Calculated properties

Co2 Fe3 Si5 (P2_12_12_1) by r²SCAN => magnetization M 0.3 μ_B/atom [expt.: Co0.4Fe0.6Si (alloy, P213): saturation moment per atom 0.105 μB]
(110)-oriented ε-dititanium nitride surface (P4_2/mnm) by r²SCAN => WF 3.6 eV
cadmium telluride (Pnnm) by r²SCAN+rVV10 => V/N 34 Å³ per atom [expt.: CdTe (F-43m): volume 34.01 Å³/atom (diffraction)]
HgBe2Se3 (Cc) by r²SCAN+rVV10 => magnetization M 0.0 μ_B/atom
B2 Hf1 O6 Sr1 (R-3) by HSE06, of the electrons alone, at long wavelengths => optical birefringence 0.121, refractive index n 1.732
Ga5 Ge1 Pt3 (P3m1) by r²SCAN => magnetization M 0.0 μ_B/atom
Ti2GeO6 (I41/amd) by r²SCAN, harmonic => softest optical mode frequency at the Γ point (r2SCAN, negative for an unstable mode) 40 cm^-1, highest zone-centre mode frequency from r²SCAN, neglecting LO–TO splitting 743 cm^-1, DFT (r2SCAN) frequency of the lowest-lying period-doubling lattice mode (imaginary taken as negative) 5 cm^-1, wavenumber of the largest imaginary mode at the r²SCAN level (written as negative, 0 if absent) 0 cm^-1, maximum phonon frequency (r2SCAN) 853 cm^-1, first moment of the normalized r2SCAN phonon density of states 411 cm^-1
(010)-oriented Cu2 Mg1 S1 Se3 Si1 surface (Cm) by r²SCAN => surface formation energy 0.6 J/m2